DFT results

[Stillinger-Weber (force field)] WSeTe, nanosheet, under an in-plane biaxial strain of +0.5% (remark: without LO-TO splitting): highest phonon wavenumber at q = 0 (without LO–TO splitting) = 343 1/cm
[MACE-MPA-0+D3(BJ) (machine-learned potential)] In2AlGaSe6 in Cm, monoclinic (remark: without LO-TO splitting): highest phonon wavenumber at q = 0 (without LO–TO splitting) = 270 1/cm
[PET-OMAD-S+D3(BJ) (machine-learned potential)] GaBNAs in P-6m2, hexagonal (remark: without LO-TO splitting): highest phonon wavenumber at q = 0 (without LO–TO splitting) = 914 1/cm
[r²SCAN+D3(BJ)] 2H-WS2 in P63/mmc, hexagonal, ε = -2.25% along [11-20], all other strain components zero (remark: without LO-TO splitting): highest phonon wavenumber at q = 0 (without LO–TO splitting) = 450 1/cm [experiment: unstrained WS2 (P63/mmc): highest zone-centre phonon 438.3 cm⁻¹ (powder, 300 K, infrared reflectance)]
[SevenNet-0 (machine-learned potential)] Ca6ZrO8 in Fm-3m (remark: without LO-TO splitting): highest phonon wavenumber at q = 0 (without LO–TO splitting) = 587 1/cm
[MACE-MPA-0+D3(BJ) (machine-learned potential)] MgSe in P63mc, hexagonal (remark: without LO-TO splitting): highest phonon wavenumber at q = 0 (without LO–TO splitting) = 330 1/cm
[SevenNet-0+D3(BJ) (machine-learned potential)] ZrRuN2 in R-3m, -3% uniaxial strain along [11-20] (remark: without LO-TO splitting): highest phonon wavenumber at q = 0 (without LO–TO splitting) = 433 1/cm
[DFT (LDA)] ordered Hf0.5Zr0.5S2 in P-4m2, tetragonal (remark: without LO-TO splitting): highest phonon wavenumber at q = 0 (without LO–TO splitting) = 380 1/cm
[DFT (LDA)] ordered Sc0.5Al0.5N in P-6m2, hexagonal, +4.5% shear deformation between [1-100] and [0001] (remark: without LO-TO splitting): highest phonon wavenumber at q = 0 (without LO–TO splitting) = 686 1/cm
[DFT-PBE] ordered In0.5Al0.5Sb in R3m, rhombohedral (remark: without LO-TO splitting): highest phonon wavenumber at q = 0 (without LO–TO splitting) = 298 1/cm
[PET-OMAD-S (machine-learned potential)] LuYIr6B4 in P6/mmm, hexagonal (remark: without LO-TO splitting): highest phonon wavenumber at q = 0 (without LO–TO splitting) = 737 1/cm
[SevenNet-l3i5+D3(BJ) (machine-learned potential)] BaZrSn2O7 in Imma, orthorhombic (remark: without LO-TO splitting): highest phonon wavenumber at q = 0 (without LO–TO splitting) = 801 1/cm
[r²SCAN+SOC] ordered In0.4Ga0.6As in C2, monoclinic (remark: without LO-TO splitting): highest phonon wavenumber at q = 0 (without LO–TO splitting) = 257 1/cm [experiment: In0.4Ga0.6As (alloy, F-43m): highest zone-centre phonon 260 cm⁻¹ (far-infrared reflectivity)]
[PET-OMat-S (machine-learned potential)] Sc2CuGa8 in P4/mmm, tetragonal (remark: without LO-TO splitting): highest phonon wavenumber at q = 0 (without LO–TO splitting) = 233 1/cm
[r²SCAN+SOC] InS in I4/mcm, tetragonal (remark: without LO-TO splitting): highest phonon wavenumber at q = 0 (without LO–TO splitting) = 339 1/cm [experiment: InS (Pnnm): highest zone-centre phonon 317.6 cm⁻¹ (single crystal, 300 K, Raman scattering)]
[DFT-PBEsol] zinc-blende GeC, (110)-plane biaxial strain: -0.75% (remark: without LO-TO splitting): highest phonon wavenumber at q = 0 (without LO–TO splitting) = 674 1/cm